Computed values

| compound | symmetry | method | calculated largest gap near EF [eV] | calculated HOMO-LUMO energy gap ΔEHL [eV] | expt. |
|---|---|---|---|---|---|
| rutile GeO2 | P42/mnm | DFT-r2SCAN | 2.216 | 2.216 | band gap 4.68 eV (rutile, 10 K, optical absorption) |